orthorhombic BiHfNi [Pmma, #51]
functional: vdW-DF
remark: doubtful: the average over energy may be far from the value at the Fermi level itself, and can even change the other way
electronic density of states near the Fermi level (within about 0.4 eV): 0.597 states/eV per atom

Tl2PbZrS4 [C2/c], neutral H interstitial, 32-atom cell, from the pure elements
functional: optB88-vdW
remark: doubtful: it includes the strain energy of another functional's geometry
energy of formation: 1.70 eV

RhCoPt2 [R-3m], (11-20) surface, 9.4 Å film
functional: DFT-PBEsol
electronic density of states near the Fermi level (within about 0.2 eV): 1.535 states/eV per atom
spin polarization near the Fermi level: -12.08 %
maximum spin magnetic moment on a single atom: 2.067 Bohr magnetons

monoclinic Mo2SSe7Ta2 [Pm, #6], Bi_Se (site 4 of 7), 1 in 14
functional: r2SCAN+D3(BJ)
ΔE_sub: 2.21 eV

monoclinic AsPRh [P21/c, #14]
functional: MACE-MPA-0 (machine-learned potential)
bulk elastic modulus: 172 GPa

orthorhombic Au2BiIn [Pmmn, #59]
functional: vdW-DF3-opt2
electronic density of states near the Fermi level (within about 0.4 eV): 0.391 states/eV per atom

PtCuGa4 [P4/mmm], (101) surface, 6.7 Å film
functional: DFT-HSE06
electronic density of states near the Fermi level (within about 0.2 eV): 0.225 states/eV per atom

trigonal F2O6P2Zr [P-3, #147]
functional: DFT-r2SCAN
theoretical maximum gap around the Fermi energy: 4.807 eV
theoretical E_gap (HOMO-LUMO): 4.807 eV

monoclinic PtSe3TaTe [Cm, #8], two-dimensional structure, 1 layer
functional: HSE06+D3(BJ)
remark: doubtful: it includes the strain energy of another functional's geometry
formation enthalpy: -0.32 eV/atom

tetragonal As2GeLa4 [I-42d, #122], Sb_As, 1 in 8
functional: DFT (LDA)
remark: doubtful: it includes the strain energy of another functional's geometry
ΔE_sub: 0.60 eV

(110) monoclinic F8NiY2 surface [C2/m, #12], 11.0 Å film
functional: r2SCAN+rVV10
E_vac − E_CBM: 2.16 eV

CaLa4Zn5 [P4/mmm]
functional: DFT-PBEsol
formation enthalpy: -0.26 eV/atom

trigonal CuF6Rh [P-31c, #163]
functional: DFT-PBEsol
C13: 45.75 GPa
C33: 115.6 GPa
C44: 38.29 GPa
maximum spin magnetic moment on a single atom: 0.773 Bohr magnetons
isotropic Poisson ratio (VRH): 0.271

orthorhombic Ni2PdV4 [Cmmm, #65]
functional: DFT-r2SCAN
average volume per atom: 12.7 Å³ per atom

monoclinic AlIn2N6Sc3 [P2/m, #10], C_N (next to 4 In and 2 Sc), 8.33% C
functional: r2SCAN+D3(BJ)-ATM
total spin magnetic moment of the cell: 1 Bohr magnetons
maximum spin magnetic moment on a single atom: 0.446 Bohr magnetons

(100) tetragonal Ge2NpPd2 surface [I4/mmm, #139], 4.1 Å film
functional: HISS
vacuum work function: 4.37 eV

LN-type zinc metatitanate, Rh_Zn, 1 in 8
functional: DFT-PBEsol
total spin magnetic moment of the cell: 1 Bohr magnetons
maximum spin magnetic moment on a single atom: 0.353 Bohr magnetons

orthorhombic Bi2O5Sr2 [Pnma, #62], Cd_Bi (site 2 of 2), 1 in 8
functional: DFT-r2SCAN
cell parameter a: 14.39 Å
lattice parameter b: 6.163 Å
unit-cell parameter c: 7.644 Å
average distance from the impurity site to the 3 nearest atoms: 2.077 Å
volumetric strain based on volume per atom: -0.676 %

At2Br, I_Br in a sheet, 1 in 12
functional: MS1
remark: doubtful
E_vac − E_CBM: 4.73 eV

monoclinic AlIn3N6Sc2 [Cm, #8], neutral Al_In (site 2 of 3), 24-atom cell
functional: DFT-r2SCAN
average outward movement of the atoms coordinating the defect site: -0.102 Å
maximum host-atom displacement Δr_max: 0.490 Å

(001) monoclinic CsSe2V surface [C2/c, #15], 8.0 Å film
functional: DFT-r2SCAN
total magnetic moment per atom: 0.50 μ_B/atom

Ta4Ga2N [Pbam], (100) surface, 10.8 Å film
functional: DFT-r2SCAN
surface energy per unit area: 2.81 J/m2

(010) monoclinic CoGaZr2 surface [P21/m, #11], 3.7 Å film
functional: DFT (LDA)
remark: doubtful: it includes the strain energy of another functional's geometry
surface energy per unit area: 2.11 J/m2

(10-10) rhombohedral AgBr6K2Ni surface [R-3, #148], 4.2 Å film
functional: DFT-PBEsol
E_vac − E_CBM: 6.16 eV

rhombohedral nickel carbide
functional: HSEsol
electronic density of states near the Fermi level (within about 0.4 eV): 0.349 states/eV per atom

Au6InSn3 [Cmc21]
functional: DFT-PBEsol
cell parameter a: 9.584 Å
lattice parameter b: 10.13 Å
unit-cell parameter c: 8.486 Å

(101) tetragonal Ga4Rh surface [P-421c, #114], 7.9 Å film
functional: DFT-r2SCAN
avg. NN distance rNN: 2.495 Å
slab thickness between the outermost nuclei: 6.277 Å
minimum nearest-neighbour distance: 2.419 Å

tetragonal Ag3AlAu4 [P4/mmm, #123]
functional: DFT-r2SCAN
electronic density of states near the Fermi level (within about 0.4 eV): 0.262 states/eV per atom

ceria (CeO2) [Fm-3m], (111) surface, 12.5 Å film
functional: r2SCAN+SOC
valence band maximum below the vacuum level: 6.55 eV
measured: CeO2 (Fm-3m): ionisation energy 7.7 eV (film, (111) face, photoelectron spectroscopy)

tetragonal CrMoPt14 [P4/mmm, #123]
functional: r2SCAN-L
electronic density of states near the Fermi level (within about 0.4 eV): 1.112 states/eV per atom
spin polarization near the Fermi level: 14.05 %
maximum spin magnetic moment on a single atom: 2.890 Bohr magnetons

monoclinic rhodium(III) bromide [C2/m, #12], two-dimensional structure, 3 layers
functional: HSE06+D3
avg. NN distance rNN: 2.474 Å
vertical distance between the top and bottom atoms: 15.32 Å
mean interlayer d-spacing: 6.263 Å

L12 Pt3V, Mg_Pt, 1 in 24
functional: DFT-HSE06
ΔE_sub: -0.68 eV